RS-DDH predicts that Cr substituting for Ag (CrAg) in AgBC4N4 in #215 (1 in 4) has a calculated widest gap near the Fermi level of 4.953 eV, a calculated gap between filled and empty levels of 4.953 eV, a net spin moment of the cell of 5 μB and a largest spin moment on one atom of 3.534 μB. optB88-vdW predicts that a neutral Ba-on-Zn antisite (BaZn) in Ba3ZnO4 in #167 (32-atom cell) has a calculated widest gap near the Fermi level of 2.117 eV and a calculated gap between filled and empty levels of 2.117 eV. r2SCAN+D3(BJ) predicts that a neutral Au-on-La antisite (AuLa) in BaLaAuTe3 in #63 (36-atom cell) has a calculated widest gap near the Fermi level of 1.082 eV and a calculated gap between filled and empty levels of 0.000 eV. M06-SX gives Pt substituting for Si (PtSi) in orthorhombic SiS2 (1 in 16) a calculated widest gap near the Fermi level of 2.320 eV and a calculated gap between filled and empty levels of 2.320 eV. r2SCAN+D3(BJ) gives Ir substituting for In (IrIn) in InGaS3 in #169 (1 in 6) (remark: doubtful) a calculated widest gap near the Fermi level of 0.615 eV. In experiments on undoped InGaS3 (P61), the band gap is 2.73 eV (imaging spectroscopic ellipsometry). HSE06 hybrid DFT gives Sb substituting for Se (SbSe) (site 1 of 2) in ordered CdS0.25Se0.75 in #31 (1 in 12) (remark: doubtful) a calculated widest gap near the Fermi level of 0.672 eV. WC predicts that AgSbS2 in #2 has a calculated widest gap near the Fermi level of 1.314 eV and a calculated gap between filled and empty levels of 1.314 eV. Experiment gives AgSbS2 (miargyrite, monoclinic, Cc) a band gap of 1.72 eV (powder, diffuse reflectance spectroscopy). SCAN+rVV10 predicts that Y2Sc3In2N7 in #107 has a calculated widest gap near the Fermi level of 0.587 eV and a calculated gap between filled and empty levels of 0.587 eV. HSE06 hybrid DFT gives HfV2WO10 in P4 a calculated widest gap near the Fermi level of 2.367 eV and a calculated gap between filled and empty levels of 2.367 eV. LC-ωPBE predicts that Pb6S2Se3Te in #164 has a calculated widest gap near the Fermi level of 4.398 eV and a calculated gap between filled and empty levels of 4.398 eV. r2SCAN meta-GGA predicts that Zn substituting for Ga in CuGaW2O8 in C2/c (1 in 4) has a calculated widest gap near the Fermi level of 0.872 eV and a calculated gap between filled and empty levels of 0.000 eV. DD-r2SCANH gives TlInBr3 in #146 a calculated widest gap near the Fermi level of 2.608 eV and a calculated gap between filled and empty levels of 2.608 eV. HSE06@PBE gives SnPtS4 in P3m1 a calculated widest gap near the Fermi level of 1.358 eV and a calculated gap between filled and empty levels of 1.358 eV. TPSSh gives Se substituting for Mg (SeMg) in MgCN2 in #166 (25% Se) a calculated widest gap near the Fermi level of 2.061 eV and a calculated gap between filled and empty levels of 2.061 eV. DD-r2SCANH gives Sn substituting for Mg (SnMg) in MgGeO3 ilmenite (1 in 8) (remark: doubtful) a calculated widest gap near the Fermi level of 4.065 eV. In the lab, undoped MgGeO3 (Pbca) shows an optical gap of 5.68 eV (polycrystal, 295 K, diffuse reflectance). DD-r2SCANH predicts that a neutral vacant As site (VAs) in RbK2Cu3As2 in #166 (32-atom cell) has a calculated widest gap near the Fermi level of 1.172 eV, a net spin moment of the cell of 1 μB and a largest spin moment on one atom of 0.036 μB.